| Formula | Symmetry | System | Method | Remark | V/N [Å^3/atom] | experiment |
|---|---|---|---|---|---|---|
| Zr2Ge | P4/nmm | - | r²SCAN | - | 20 | - |
| Hg5Cd3S7Se | P3m1, No. 156 | - | SG4 | - | 26 | - |
| ZrNbC | P-3m1 | at 5 GPa | r2SCAN-L | - | 15 | - |
| rosiaite-type nickel antimonate | P-31m, No. 162 | P = 3 GPa | PET-OMat-S (machine-learned potential) | - | 12 | - |
| HgPb2Te2Cl2 | C2/m, No. 12 | - | SevenNet-l3i5 (machine-learned potential) | doubtful: it relaxed to a cell whose proportions differ from the given one's by over 8% | 38 | - |
| α-cobalt | P6_3/mmc, No. 194 | uniaxially strained by -1.6% along [1-100] | PBEsol | - | 10 | unstrained Co (P63/mmc): volume = 11.08 Å³/atom (diffraction) |
| ScGe2BiTe5 | P3m1, No. 156 | - | optPBE-vdW | - | 31 | - |
| Al4GaRhSc | P4/mmm, No. 123 | - | LDA | - | 16 | - |
| AuS2Cl | C222_1, No. 20 | uniaxially strained by +0.5% along [100] | HSE06+D3 | - | 25 | - |
| rock-salt zirconium monosulfide | Fm-3m, No. 225 | - | GFN1-xTB (tight binding) | - | 21 | ZrS (P4/nmm): volume = 19.88 Å³/atom (diffraction) |
| Ti5WMn4 | P4/mmm | - | PBEsol | - | 13 | - |
| ordered As2Te1.5S1.5 | Cm, No. 8 | +1.2% isotropic strain within the (001) plane | MACE-MPA-0+D3(BJ) (machine-learned potential) | - | 26 | - |